First-principles data

Compound; Space group; System; Functional; Result; observed
rhombohedral RbYS2; R-3m; ε_biax = -3% in the (0001) plane; DFT (PBEsol); "polycrystalline shear modulus in the Voigt-Reuss-Hill approximation 30.89 GPa; aggregate Young's modulus Y (VRH) 77.91 GPa; C11 101.8 GPa; C12 31.55 GPa; C13 30.84 GPa"; -
hexagonal ScC2; P6/mmm; -; WC; "average DOS within approximately ±0.2 eV of the Fermi level 0.339 states/eV per atom; mean Fermi velocity ⟨vF⟩ 6.480 10⁵ m/s"; -
rhombohedral KO3Br; R3m; ε_biax = +3.6% in the (0001) plane; GLLB-SC; mh* (harmonic average over directions) 2.082 m0; -
C15 ScNi2; -; -; DFT-LDA; mean atomic volume 12.7 Å3/atom; volume 13.72 Å³/atom (diffraction)